Simulation summary

Formula & Space group & expt. & Theory & Enthalpy of formation [eV atom⁻¹] \\
\hline
LiTi$_{2}$Ta$_{6}$Nb$_{10}$C$_{15}$S$_{6}$ & C2/m & - & r²SCAN & -0.89 \\
Al$_{23}$Ge$_{6}$RuO$_{48}$ & Pm & - & r²SCAN & -2.84 \\
PbHf$_{24}$Si$_{7}$O$_{64}$ & P1 & - & r²SCAN & -3.52 \\
Zn$_{11}$InTe$_{8}$Se$_{4}$ & P1 & - & r2SCAN+rVV10 & -0.57 \\
Ni-Au-Be compound NiAuBe & P4mm & - & r2SCAN+rVV10 & -0.19 \\
Sr15LaAcHf15O48 & P1 & - & r2SCAN0 & -3.67 \\
Fe-Co-Al compound FeCo$_{5}$Al$_{4}$ & P4/mmm & - & r²SCAN & -0.46 \\
La$_{2}$Th$_{3}$Ge$_{3}$C & P6$_{3}$/mcm & - & r²SCAN & -0.78 \\
CrB-type calcium monosilicide & Cmcm & formation enthalpy -99.21 kJ/mol (powder, 298 K, Knudsen effusion mass spectrometry and microbalance) & r²SCAN & -0.61 \\
Rh-Cu-Be compound Rh$_{5}$Cu$_{3}$Be$_{8}$ & Pm-3m & - & r²SCAN & -0.53 \\
Co6Pt2Si & Cmcm & - & r²SCAN & -0.13 \\
MnFeCo2 & Fm-3m & - & r²SCAN & -0.20 \\
ordered HfGe$_{0.375}$Si$_{0.625}$O$_{4}$ & P-4 & - & r²SCAN & -3.17 \\
CsAsS2 & C2/m & - & r2SCAN+rVV10 & -0.73 \\
orthorhombic samarium aluminate & - & formation enthalpy -1790 kJ/mol (perovskite, 298 K) & r²SCAN & -3.61 \\
aluminum chromium oxide Al$_{3}$CrO$_{6}$ & R3 & - & r²SCAN & -3.07 \\